Formula	Symmetry	Case	experimental value	Theory	Volume [Å³/atom]
AlGaTe3	Cc	-2% biaxial strain in the (100) plane	-	HSE12s	31
Au₂Cu₂TiS₄	I4̄2m	-	-	HSE06 hybrid DFT	20
ZrTi₂Pd₃Zn₆	Imm2	-	-	HSE06 hybrid DFT	15
BaTeSe2	P4mm	+2% biaxial strain in the (001) plane	-	r2SCAN meta-GGA	33
CdAs₂PbO₆	R3	-	-	SCAN+rVV10	16
SnSi5	Cmc21	-	-	DFT (PBEsol)	24
V₃Nb₃Pt₂	Pmm2	-	-	r2SCAN+D3(BJ)-ATM	15
Si	Ia-3	at 4 GPa	Si (Ia-3) at ambient pressure: volume 18.26 Å³/atom (diffraction)	PET-OMAD-S (machine-learned potential)	17